Simulation summary

Calculations on potassium copper chloride (KCuCl2) in I-42d (+0.75% biaxial strain in the (001) plane) with r²SCAN yield a lowest zone-centre optic mode frequency (negative when imaginary) of 47.05 cm^-1, an average high-frequency dielectric constant of 3.134 and an orientationally averaged refractive index in the long-wavelength limit of 1.770. Calculations on bismuth niobium oxide (BiNbO4) in I41/a with HSE06 yield a calculated band gap E_g of 4.0 eV. When BiNbO4 (Pnna) is measured, the band gap is 3.08 eV (powder, diffuse reflectance). Calculations on the Mg-Zr-Ir-Ga compound MgZrIrGa in F-43m with PBEsol yield a hole effective mass (harmonic mean over directions) of 0.540 m_e, a polycrystalline shear modulus in the Voigt-Reuss-Hill approximation of 52.54 GPa, a Young's modulus (Voigt–Reuss–Hill average) of 141.2 GPa, an elastic modulus C11 of 176.9 GPa and an elastic modulus C12 of 138.2 GPa. With PBEsol, we obtain for Ca2Si3O8 in C2/m an electron effective mass m* of 0.48 m_e. Calculations on InAl3P4 in Amm2 (at 6 GPa) with PBEsol (remark: without LO-TO splitting) yield a highest Γ-point phonon frequency of 470 cm^-1. With PBEsol, we obtain for GeO2 in C2/m a volume per atom of 10 Å^3/atom. Measurements on GeO2 (P42/mnm) find a volume of 9.20 Å³/atom (diffraction). Calculations on potassium copper carbide (KCuC2) in P42/mmc with LDA (remark: doubtful: it relaxed to a cell whose proportions differ from the given one's by over 8%; without LO-TO splitting) yield a highest Γ-point phonon frequency of 2010 cm^-1. When KCuC2 (P42/mmc) is measured, the highest zone-centre phonon is 1959 cm⁻¹ (powder, Raman). With HSE06, we obtain for LaNi4Zn2 in I4/mmm a near-Fermi-level density of states (DOS, window half-width ≈ 0.2 eV) of 0.426 states/eV per atom.